DFT results

r²SCAN+rVV10 gives NaAlTe2 in Pna21 an average volume per atom of 32 Å³/atom.

DFT (r2SCAN) predicts that a (010)-oriented surface of ZnSiP2 (zinc silicon diphosphide) in Pna2_1 has an E_surf of 0.9 J m-2.

hybrid DFT (HSE06) gives LiZn2Al2AsS4 in C2 a calculated band gap of 3.6 eV.

DFT (r2SCAN) gives Pt5Au3Zn4 in P2/m an average volume per atom of 15 Å³/atom.

DFT (r2SCAN) predicts that interstitial H in Tm2ZrN3 in P-3m1 (remark: 4f moments left out) has an Eb of one added H atom of -0.90 eV, a ΔV_rel(H_i) of 3.4 Å3 and a change in total cell magnetisation on addition of one hydrogen atom of 0.00 μB.

DFT (r2SCAN) predicts that the He_i defect in AlHf2TaN4 in P6_3mc has an Eb of one added He atom of -2.36 eV, a ΔV_rel(He_i) of 2.9 Å3 and a change in total cell magnetisation on addition of one helium atom of 0.00 μB.

r²SCAN+rVV10 predicts that a (10-1)-oriented surface of Ba2PdH4 in P1 (remark: perhaps lowered by a distortion) has an E_surf of 0.6 J m-2.

r²SCAN+rVV10 predicts that wurtzite InSb in P63mc has an average volume per atom of 35 Å³/atom. In experiments on InSb (F-43m), the volume is 33.98 Å³/atom (diffraction).

DFT (r2SCAN) gives Pd3PtGa4 in R3 a total magnetic moment per atom of 0.0 Bohr magnetons per atom.

r²SCANh gives Mg2Nb2O7 in C2/m a calculated lowest direct bandgap of 4.96 eV, a mass per unit volume of 3.90 g cm⁻³ and an E_compound − E_competing phases of 66 meV per atom.

DFT (r2SCAN) gives Mo2CoAs3 in P6_3/mmc a formation enthalpy of -0.3 eV atom⁻¹.

DFT (r2SCAN) predicts that ZrCoGa2Al3 in Cmmm has a total magnetic moment per atom of 0.0 Bohr magnetons per atom.

r²SCAN+U gives NaBiV2O8 in C2/m (element: O) a surface oxygen vacancy formation energy of 0.67 eV.

DFT-LDA predicts that Y6Zr3N8F2 in R-3m has a formation enthalpy of -2.4 eV atom⁻¹.

r²SCAN+rVV10 predicts that Ga2Te3 (gallium sesquitelluride) in Pnnm has a mass per unit volume of 5.46 g cm⁻³ and a cohesive energy of 3.05 eV atom⁻¹. Measurements on Ga2Te3 (F-43m) find a cohesive energy of 3.04 eV per atom (heats of formation). Measurements on Ga2Te3 (sphalerite, F-43m) find a density of 5.75 g/cm³.

DFT (r2SCAN) predicts that Ti2V3Tc4 in P-3m1 has a formation enthalpy of -0.5 eV atom⁻¹.

DFT (r2SCAN) gives ScPS in Pnma an average volume per atom of 17 Å³/atom.

DFT (r2SCAN) gives Pr2O2Te (praseodymium oxytelluride) in I4/mmm a Wulff-shape surface energy Σγ_hkl A_hkl/ΣA_hkl of 0.78 J m-2, a Wulff shape flatness of 1.41, a Wulff shape elongation of 1, a particle sphericity from the Wulff construction of 0.89 and a formation energy ΔEf for a 5 nm crystallite of -2.991 eV atom⁻¹.

LDA against the same mixture relaxed again gives Sc16Ge11Te in P-4 (compare: mixture) a LDA decomposition energy (compound minus competing-phase mixture) of 19 meV per atom.

the study of a defect in HSE06 (on r²SCAN's structures) predicts that the V_O defect in Ti2SnO6 in P-31m has an EC − ED (HSE06) of 0.69 eV and a HSE06 depth of the defect's deepest level from the nearer band edge of 0.69 eV.

DFT (r2SCAN) predicts that a (02-21)-oriented surface of Zr2W3Re in R-3m has an E_surf of 3.2 J m-2.

DFT (PBEsol) predicts that a (213)-oriented surface of MgCu2Si2 in I4/mmm has a work function of 4.4 eV.

r²SCAN+rVV10 predicts that Dy6OsO12 in R-3 has an electron density-of-states effective mass of 4.10 m_0, a hole DOS mass of 4.04 m_0, a minimum energy separation to the next conduction band for states near the CBM of 3.89 eV, a m*e along the lightest axis of 4.71 m_0, a m*e along the heaviest axis of 6.12 m_0 and an abs(Ec↑ − Ec↓) of 0.60 eV.

r²SCAN+rVV10 gives CsNa2TaP8 in P4/nnc a mass per unit volume of 3.16 g cm⁻³, an E_compound − E_competing phases of 139 meV per atom and a cohesive energy of 3.73 eV atom⁻¹.

DFT (r2SCAN) gives a (10-11)-oriented surface of SrTa2O6 (strontium metatantalate) in P-31m an E_surf of 0.8 J m-2.

the study of doping limits (r²SCAN+rVV10, against HSE06's band edges) predicts that CsSrSb in P4/nmm has a p-type doping limit relative to the valence band maximum of 0.62 eV and an upper limit of the Fermi level under n-type doping, measured down from the CBM of -0.51 eV.

DFT (r2SCAN) gives a (11-2)-oriented surface of Y5TaWO12 in C2 an E_surf of 1.1 J m-2.

r²SCAN+rVV10 gives MoHg6As7P7 in R3 a total magnetic moment per atom of 0.0 Bohr magnetons per atom.

hybrid DFT (HSE06) predicts that Ti12GeW2O32 in C2 has a calculated band gap of 2.4 eV.

G0W0@r²SCAN (with r²SCAN's spin-orbit coupling added) predicts that Ag2CdSn3Se2S6 in R-3m has a minimum vertical band gap from one-shot GW with spin-orbit coupling of 1.41 eV and a calculated difference between the direct and fundamental band gaps (G0W0+SOC) of 0.17 eV.

DFT (r2SCAN) gives Pt5Au4B in Cmcm a shear modulus G of 27 GPa and a Young's modulus (Y) of 78 GPa.

DFT (r2SCAN) gives NaTi5O10 in P2/m (remark: the magnetic order is undecided) a largest atomic magnetic moment of 0.32 μB, a magnetization of 0.00 T, a magnitude of the spin polarisation of the Fermi-level density of states of 0.00 % and an E(lowest non-FM order) − E(FM) of -2 meV per magnetic atom.